## Ba2BiPbS6 (C2/m)
DFT (PBE) results
remark: without LO-TO splitting
highest zone-center phonon frequency: 255 cm⁻¹

## Ir3Co3Al2 (P-6m2)
DFT (PBEsol) results
lattice constant a: 5.337 Å
lattice constant c: 4.107 Å
density: 13.24 g/cm³
mean distance to the nearest neighbour: 2.563 Å

## 2H-MoTe2, +3% (0001) biaxial strain
rev-vdW-DF2 results
remark: without LO-TO splitting
highest zone-center phonon frequency: 279 cm⁻¹
experiment: unstrained MoTe2 (P63/mmc): highest zone-centre phonon = 290 cm⁻¹ (micro-Raman)

## rock-salt BaSe (Fm-3m), at 1 GPa
vdW-DF2 results
mean electron effective mass: 0.38 electron masses

## Sr2HfTiO6 (P4/mmm), +0.5% uniaxial strain along [100]
r2SCAN meta-GGA results
energy relative to the unstrained cell: 0.245 meV/atom
uniaxial stress, positive in tension: 1.375 GPa

## Pd12Sn3Sb (Pmm2)
DFT (PBEsol) results
volume: 15.8 Å³ per atom

## La2AlLuO6 (Pm), -0.8% (001) biaxial strain
DFT (PBE) results
energy relative to the unstrained cell: 0.739 meV/atom
mean in-plane stress, positive in tension: -0.897 GPa

## CdZn5S6 (P3m1)
PBE0@PBE results
calculated smallest direct gap: 3.338 eV